Ag2CuAl intermetallic in No. 156, -1.6% uniaxial strain parallel to [11-20] by PBEsol (remark: doubtful) => Fermi velocity averaged over the Fermi surface 9.288 10⁵ m/s
AgCu3In2 intermetallic in No. 38 by PW91 => DOS near E_F (about ±0.2 eV) 0.245 states/eV per atom
CrB-type vanadium monoboride by PBE => cell parameter a 3.046 angstrom, b 8.036 angstrom, unit-cell edge length c 2.966 angstrom, ρ 5.649 g/cm^3, mean nearest-neighbour distance 2.011 angstrom, minimum first-shell distance around V 2.233 angstrom [lab value: a = 3.06, b = 8.048, c = 2.972 Å (on the paper's own axes), density 5.44 g/cm³ (CrB type, pycnometry)]
MnCoS in F-43m, at 1.5 GPa by PBEsol => cell parameter a 5.329 angstrom, ρ 6.406 g/cm^3, mean nearest-neighbour distance 2.307 angstrom, minimum first-shell distance around Mn 2.307 angstrom, maximum first-shell Mn–neighbour separation r_max 2.307 angstrom, volume change -0.944 %
tungsten molybdenum oxide (W3MoO12) in No. 107, -0.75% (100) biaxial strain by PBEsol => V/N 13.7 A^3/atom
Ni2PdIn3 intermetallic in No. 65, +1% (001) biaxial strain by PBEsol => V/N 18.1 A^3/atom
hexagonal GeSb4Te7 in P-3m1, -0.8% biaxial strain in the (0001) plane by rVV10 => strain-induced change in total energy 0.901 meV/atom, mean in-plane stress σ_∥ (positive = tensile) -0.549 GPa
SnGe3Br8 in P-6m2, -3% biaxial strain in the (0001) plane by HSE06@PBE => theoretical energy gap 1.90 eV
NbWCN in Pmm2 by PBEsol => DOS near E_F (about ±0.2 eV) 0.126 states/eV per atom
Pb8SSe4Te3 in No. 6 by r2SCAN+rVV10 => electron band mass 0.16 m_0
sulfur diiodide (SI2) in No. 136, keeping the SeI2 lattice by rev-vdW-DF2 => electron band mass 0.33 m_0
barium manganese iron oxide (Ba2MnFeO6) in No. 123, +3% (001) biaxial strain by PBEsol => V/N 12.2 A^3/atom
niobium molybdenum telluride (NbMoTe4) in No. 187 by r2SCAN+rVV10 => theoretical energy gap 0.00 eV
magnesium tin oxide (MgSn5O6) in No. 99, -1.2% (001) biaxial strain by revPBE+D3 => theoretical energy gap 0.27 eV
MnFe2Pt3Ni6 in Pmm2 by r2SCAN => magnetization M 1.32 μB/atom
GaAlAsSb in No. 160 by PW91 => V/N 26.6 A^3/atom
Zn2AsI in No. 160, +2% (0001) biaxial strain by PET-OMat-S (machine-learned potential) => strain-induced change in total energy 6.966 meV/atom, mean in-plane stress σ_∥ (positive = tensile) 1.690 GPa
β-mercuric sulfide by PBEsol+U (remark: without LO-TO splitting) => top zone-centre optical mode 167 cm⁻¹ [lab value: HgS (F-43m): highest zone-centre phonon 177 cm⁻¹ (film, optical spectra)]
lanthanum monoarsenide (LaAs) in No. 216 by PBE+D3(BJ) => total energy with respect to the NaCl-type structure 596.1 meV/atom
silicon dioxide (SiO2) in No. 40, +2% (100) biaxial strain by LDA => theoretical energy gap 6.41 eV [lab value: unstrained SiO2 (phase not stated): band gap 9.0 eV (300 K)]
Ga3P2As in No. 156 by HSE06@PBE => theoretical energy gap 2.02 eV
barium strontium hafnium oxide (Ba2SrHf3O9) in No. 123 by r2SCAN => ρ 8.102 g/cm^3, mean nearest-neighbour distance 2.236 angstrom, cell parameter a 4.144 angstrom, unit-cell edge length c 12.43 angstrom, average of the 6 shortest interatomic distances from the Hf site 2.072 angstrom
strontium ruthenium selenide (SrRuSe3) in No. 74 by MACE-MPA-0 (machine-learned potential) => V/N 23.0 A^3/atom
lead strontium niobium oxide (PbSrNb2O6) in No. 123 by PBE => DOS near E_F (about ±0.2 eV) 0.323 states/eV per atom